At the r²SCAN level, VWN2 (space group R-3m, no. 166) (external pressure of 10 GPa) (remark: doubtful) shows a DOS within ~0.2 eV of EF of 0.730 states/eV per atom and an average band velocity magnitude at EF of 3.738 10⁵ m/s.
According to HSEsol, otavite (CdCO3) (space group R-3c) has a theoretical Eg (direct) of 5.294 eV.
According to revPBE, NbN (space group Fm-3m, no. 225) (external pressure of 10 GPa) has an average volume per atom of 10.5 Å³/atom. In the lab, NbN (Fm-3m) at ambient pressure shows a volume of 10.57 Å³/atom (diffraction).
At the PBEsol level, Mn (space group Fm-3m, no. 225) shows an average volume per atom of 10.4 Å³/atom. In experiments on Mn (I-43m), the volume is 12.20 Å³/atom (diffraction).
At the SCAN level, L12 Ni3Fe (space group Pm-3m) shows a net magnetization of 1.33 μB per atom. Experiment gives it a saturation moment per atom of 1.2 μB (Cu3Au type, 0 K, ordered state).
At the PBEsol level, FeCo2 (space group R3m, no. 160) (biaxial ε∥ = -3%, (10-10) plane) shows a theoretical energy gap of 0.00 eV.
According to r²SCAN, BaCaTi2O6 (space group P4/mmm, no. 123) (under uniaxial strain of -0.8% in the [110] direction) has a mean lateral strain ε_lat of 0.192 %.
At the r2SCAN+D3(BJ) level, AlB7N8 (space group P-6m2, no. 187) (external pressure of 6 GPa) shows a theoretical energy gap of 2.23 eV.